Computed values

HSE12 run on cubic NiIr (space group #221) (remark: doubtful: a missing or small moment may come from starting with too little spin, or none) finished: B0 = 323 GPa
hybrid DFT (HSE06) run on orthorhombic AlCuPt2 (space group #47) finished: N(E) within ~0.2 eV of EF = 0.174 states/eV per atom, structural energy difference relative to the I4/mmm form = 23.77 meV/atom
DFT (PBEsol) run on hexagonal ordered Mg0.5Zn0.5I (space group #194) finished: volume per atom = 40 Å³ per atom
PET-OMat-S (machine-learned potential) run on cubic Rh3Nb (space group #221), +3% isotropic strain within the (110) plane finished: volume per atom = 15 Å³ per atom [lab value: unstrained Rh3Nb (Pm-3m): volume 14.34 Å³/atom (diffraction)]